Calculated properties

SnHg<sub>3</sub>Se<sub>2</sub>Te<sub>2</sub> in Fmm2 by MACE-MPA-0 (machine-learned potential) -> K<sub>0</sub> 16 GPa
Cs<sub>2</sub>CdS<sub>2</sub> in Ibam by GGA-PBEsol -> K<sub>0</sub> 22 GPa
Ag2CuSnS4 in I-4 by GGA-PBEsol -> K<sub>0</sub> 72 GPa
aluminum niobate (AlNbO<sub>4</sub>) in I4<sub>1</sub>md by PET-MAD-S 1.6 (machine-learned potential) -> K<sub>0</sub> 222 GPa
AlIn<sub>2</sub>Se<sub>2</sub>S<sub>2</sub> in C2/m by GGA-PBEsol -> K<sub>0</sub> 54 GPa
BeGa<sub>2</sub>SiN<sub>4</sub> in I-42m by GGA-PBEsol -> K<sub>0</sub> 206 GPa
YLu3O8 in Cm by GGA-PBEsol -> K<sub>0</sub> 167 GPa
Ru<sub>4</sub>NiPt<sub>3</sub>P<sub>4</sub> in P-43m by HSEsol -> K<sub>0</sub> 281 GPa
TiNb2Si2 in P4/mbm by HSE -> K<sub>0</sub> 200 GPa
Mg2Zn2S3Te in P3m1 by LDA -> K<sub>0</sub> 62 GPa
BaSrFeTaO6 in F-43m by CHGNet 0.3.0 (machine-learned potential) (remark: not the ground state) -> K<sub>0</sub> 138 GPa
RuRhP in F-43m by PET-OMAD-S (machine-learned potential) -> K<sub>0</sub> 212 GPa
CoAl2 in P4/mmm by SG4 -> K<sub>0</sub> 132 GPa
tantalum monoboride (TaB) in Cmcm by PET-OMAD-S (machine-learned potential) -> K<sub>0</sub> 266 GPa; vs measured: bulk modulus 302 GPa (compression measurement)
In<sub>2</sub>MnMgF<sub>6</sub> in Fm-3m by GGA-PBEsol -> K<sub>0</sub> 75 GPa
Ba<sub>2</sub>Zn<sub>4</sub>AlGaSn<sub>2</sub> in Amm2 by GGA-PBEsol -> K<sub>0</sub> 53 GPa
Sn<sub>4</sub>AsI<sub>3</sub>Br<sub>2</sub> in C2/m by GGA-PBEsol -> K<sub>0</sub> 18 GPa
Ir<sub>2</sub>CuNiAl<sub>4</sub> in C222 by PET-OMat-S (machine-learned potential) -> K<sub>0</sub> 178 GPa
Sr<sub>2</sub>FeAuP<sub>2</sub> in P-6m2 by PET-OMat-S (machine-learned potential) (remark: not the ground state) -> K<sub>0</sub> 51 GPa
LaZnGa<sub>2</sub> in P4/mmm by SevenNet-0 (machine-learned potential) -> K<sub>0</sub> 59 GPa
CaZnSSe in Pmm2 by PET-OMat-S (machine-learned potential) -> K<sub>0</sub> 45 GPa
BaAg<sub>2</sub>GaSn in Imm2 by PET-OMat-S (machine-learned potential) -> K<sub>0</sub> 45 GPa
Mo<sub>3</sub>WN<sub>8</sub> in P-6m2 by GGA-PBEsol -> K<sub>0</sub> 360 GPa
LiYPdSi in F-43m by PET-OMat-S (machine-learned potential) -> K<sub>0</sub> 96 GPa